DFT results

PBEsol run on NbMo3 in Immm, at 8 GPa finished: cell volume per atom = 15 Å^3/atom
r2SCAN run on ordered In0.5Ga0.5BN2 in #38 finished: cell volume per atom = 9 Å^3/atom
PBEsol+D3 run on S3 Se1 Sn1 Zn2 in #8 finished: cell volume per atom = 22 Å^3/atom
PBEsol run on Co1 Fe2 in #164, +3% biaxial strain in the (0001) plane finished: cell volume per atom = 12 Å^3/atom
r2SCAN run on Hf1 O6 Ta1 Y1 in #102 finished: cell volume per atom = 13 Å^3/atom
SevenNet-0 (machine-learned potential) run on N4 Ru1 Sr4 in #15 finished: cell volume per atom = 19 Å^3/atom
PBEsol run on ordered Cd0.2Hg0.8S0.2Se0.2Te0.6 in #8 finished: cell volume per atom = 31 Å^3/atom
r2SCAN run on Ba1 Be1 O4 Si1 in #8 finished: cell volume per atom = 14 Å^3/atom
r2SCAN run on LiOsF6 in R-3 finished: cell volume per atom = 13 Å^3/atom
TM run on Al1 C1 N1 Si1 in #156 finished: cell volume per atom = 10 Å^3/atom
PET-OMAD-S (machine-learned potential) run on Ba1 Pd5 in #191 finished: cell volume per atom = 19 Å^3/atom
Stillinger-Weber (force field) run on Hg2 S3 Se3 Zn4 in #156 finished: cell volume per atom = 23 Å^3/atom
optB88-vdW run on SrSnS2 in P4/mmm finished: cell volume per atom = 26 Å^3/atom
PBEsol run on Al1 Mg2 Pd2 in #71, +1% uniaxial strain along [001] finished: cell volume per atom = 17 Å^3/atom
PET-OMat-S (machine-learned potential) run on Fe3 Ir1 N1 in #221 finished: cell volume per atom = 11 Å^3/atom
PET-OMat-S (machine-learned potential) run on Ba4 Cu1 Zn1 in #123 finished: cell volume per atom = 42 Å^3/atom
r2SCAN run on BaSrTe2 in P4/mmm finished: cell volume per atom = 41 Å^3/atom
PBEsol run on ordered Sr0.5Ca0.5CO3 in #148 finished: cell volume per atom = 13 Å^3/atom [observed: Sr0.5Ca0.5CO3 (Pmc21): volume 12.24 Å³/atom (diffraction)]
TPSS run on Cu1 Sn1 in #191 finished: cell volume per atom = 19 Å^3/atom [observed: Cu1 Sn1 (P63/mmc): volume 19.33 Å³/atom (diffraction)]
r²SCAN+D3(BJ) run on Cd1 La3 O1 in #221, -1% uniaxial strain along [110] finished: cell volume per atom = 26 Å^3/atom
r2SCAN run on Au2 K1 Te2 Tl1 in #12 finished: cell volume per atom = 31 Å^3/atom
PBEsol run on Ti4RhCu in Cmmm finished: cell volume per atom = 15 Å^3/atom
PBEsol run on Al5 Pd1 Ti1 in #123 finished: cell volume per atom = 16 Å^3/atom
SOGGA run on HfSi in Cmcm finished: cell volume per atom = 17 Å^3/atom [observed: HfSi (Pnma): volume 16.97 Å³/atom (diffraction)]